Sn3STe2 (P-3m1)
functional: DFT (r2SCAN)
remark: doubtful: it includes the strain energy of another functional's geometry
formation energy from the elements: -0.29 eV atom⁻¹

PdAuSn8 (C222), +2% biaxial strain in the (001) plane
functional: DFT (PBE)
remark: doubtful
strain-induced change in total energy: 5.138 meV per atom

WC-type MoN
functional: DFT (r2SCAN)
volume: 10.1 Å³/atom
measured: MoN (P63mc): volume = 10.01 Å³/atom (diffraction)

ordered Sn0.125Si0.375Ge0.5 (Amm2), biaxial ε_∥ = -3%, (001) plane
functional: DFT (PBE)
a-axis length: 3.939 Å
lattice parameter b: 7.894 Å
unit-cell parameter c: 11.76 Å
D_calc: 4.484 g/cm3
nearest-neighbor distance averaged over all atoms: 2.422 Å
smallest first-neighbour distance of germanium: 2.369 Å

Sr2CoAg (P4/mmm)
functional: DFT (PBEsol)
volume: 25.3 Å³/atom

Zn3S2Se (P3m1), P3m1 site ordering, fraction of unlike pairs = 17%
functional: DFT (r2SCAN)
E_rel (reference: P3m1 ordering, 33% unlike pairs): -0.204 meV per atom

PtZrGe (F-43m)
functional: DFT-LDA
mean clamped-ion dielectric constant: 18.16
n_avg (long-wavelength limit, mean over directions): 4.262
double refraction (n_e − n_o): 0.000

BiSb5Te9, isolated sheet, uniaxially strained by +2% along a shortest lattice vector, transverse dimensions unchanged
functional: DFT (PBE)
harmonic mean of the directional hole effective masses: 0.631 m_e
strain-induced change in total energy: 2.280 meV per atom
uniaxial stress as force per unit width (positive for tension): 1.107 N/m

AlGa2LuO6 (R3)
functional: LDA (VWN)
computed smallest direct gap: 3.292 eV

CdCu6Li (P4/mmm)
functional: AM05
remark: doubtful: it relaxed to a cell whose proportions differ from the given one's by over 8%
formation energy from the elements: 0.06 eV atom⁻¹

WZrHf2Si4 (Pmmm), under 12 GPa pressure
functional: MACE-MPA-0 (machine-learned potential)
volume: 15.6 Å³/atom

half-Heusler FeTaSb
functional: DFT (PBEsol)
CBM effective mass: 0.34 m_e

TiSiO4 (Cmmm)
functional: LDA (VWN)
CBM effective mass: 0.82 m_e

CuMn4La (Amm2)
functional: DFT (PBE)
formation energy from the elements: 0.30 eV atom⁻¹

Ni3Co3Fe2 (P4mm)
functional: EAM (force field)
Hill shear modulus: 60.44 GPa
polycrystalline Young's modulus (Hill): 161.1 GPa
C11: 193.9 GPa
C12: 143.8 GPa
C13: 143.5 GPa
C33: 193.0 GPa

Zn2CdMgO4 (Amm2), -0.75% [010] uniaxial strain
functional: DFT (PBE)
remark: without LO-TO splitting
maximum zone-center phonon frequency (no LO-TO splitting): 553 1/cm